Co2Pt [#227] by MACE-MPA-0 (machine-learned potential) => atomic volume 12.5 Å3/atom
KPrS2 [R-3m] by hybrid DFT (HSE06) => net magnetic moment μ 0.50 μB/atom
FeHf2N [#194] by PET-OMat-S (machine-learned potential) => E_form -0.85 eV/atom
RbPbCl3 [R-3c], on the lattice of RbPbBr3 by DFT-PBEsol => hole effective mass (harmonic mean over directions) 0.328 m₀
WNbSe4 [#8] by GFN1-xTB (tight binding) => lowest q = 0 optical phonon frequency ν_opt (minus sign if imaginary) 82.57 1/cm
CdSiP2 (cadmium silicon phosphide) [#122], +0.75% equibiaxial strain in (001) by hybrid DFT (HSE06) => calculated band gap 1.94 eV [expt.: unstrained CdSiP2 (chalcopyrite, I-42d): band gap 2.2 eV (298 K)]
HgZnAs2P2 [#5], C2 atomic arrangement with 50% mixed pairs by WC => density of electronic states g(E) within roughly 0.4 eV on either side of the Fermi level 0.071 states/eV per atom
NiWO4 [P2/c] by DFT (r2SCAN) (remark: not the ground state) => atomic volume 10.6 Å3/atom [expt.: volume 10.65 Å³/atom (diffraction)]
CrBO4 [#82] by DFT-PBEsol => atomic volume 12.6 Å3/atom
C34H30N4S2 [#2], at 2 gigapascals by r2SCAN+D3(BJ) => atomic volume 8.5 Å3/atom [expt.: C34H30N4S2 (P-1) at ambient pressure: volume 10.35 Å³/atom (293 K, diffraction)]
akimotoite (MgSiO3) [R-3] by DFT (r2SCAN) => median energy of optical transitions 14.33 eV
GaNiCo8Ta2 [#156] by MACE-MPA-0 (machine-learned potential) => atomic volume 12.3 Å3/atom
Ni3W [#223] by DFT (LDA) (remark: doubtful: it includes the strain energy of another functional's geometry) => E_form -0.09 eV/atom
Ni3PtSiGe [#187] by DFT (LDA) => calculated band gap 0.00 eV
cubic Laves phase Ir2U by SevenNet-l3i5 (machine-learned potential) => E_form -0.55 eV/atom
V2CdS6 [#12], at the lattice parameters of MnV2S6 by HSE06+D3(BJ) => calculated band gap 0.00 eV
9R-barium metasilicate by DFT (r2SCAN) => second-order elastic constant C33 424.6 GPa, second-order elastic constant C44 76.46 GPa, Voigt-Reuss-Hill Poisson ratio ν_VRH 0.237, speed of sound (longitudinal, polycrystalline) 6.796 km/s, isotropic aggregate VS 3.991 km/s, Debye temperature ΘD from the average sound velocity 577.9 K
ZnCd4S5 [#160], +1.6% equibiaxial strain in (0001) by vdW-DF2 => hole effective mass (harmonic mean over directions) 0.320 m₀
Sr4SeTe3 [#65] by PET-MAD-S 1.6 (machine-learned potential) => E_form -2.14 eV/atom
C6H3Cl2NO2 [#11], at 2 gigapascals by r2SCAN+D4 => electron effective mass m* 2.08 m₀
PbSrTe2 [#123], at the lattice parameters of CaPbTe2 by PET-OMAD-S (machine-learned potential) => second-order elastic constant C44 8.93 GPa, Voigt-Reuss-Hill Poisson ratio ν_VRH 0.316
AlMo2Nb3 [#123] by hybrid DFT (HSE06) => lowest q = 0 optical phonon frequency ν_opt (minus sign if imaginary) 103.6 1/cm
NiAl [P213] by HISS+SOC => atomic volume 11.8 Å3/atom [expt.: NiAl (Pm-3m): volume 11.96 Å³/atom (diffraction)]
Zr4TiO5 [C2/m] by DFT (r2SCAN) => E_form -2.73 eV/atom
SrLa2Al2Ge4 [P-1], P-1 order by DFT-PBEsol => atomic volume 22.8 Å3/atom
Zn2Cd2SeTe3 [#42], Fmm2 atomic arrangement by evGW0@r2SCAN => calculated band gap 1.55 eV
Co5Ni [Cmmm], -0.8% uniaxial strain along [100] by SevenNet-0 (machine-learned potential) => atomic volume 10.9 Å3/atom
Ru3IrZr2 [#166], at the lattice parameters of Zr2IrCo3 by DFT-PBEsol => calculated band gap 0.00 eV
MnFe2Ga [P4/mmm] by DFT (LDA) => net magnetic moment μ 1.36 μB/atom
YFe4Cu3O12 [Im-3], spins parallel by AM05 => calculated band gap 0.00 eV
Sn2GeC [#187] by DFT (LDA) => density of electronic states g(E) within roughly 0.2 eV on either side of the Fermi level 0.427 states/eV per atom
CdMg2As2O8 [#2] by MN12-SX => calculated band gap 4.62 eV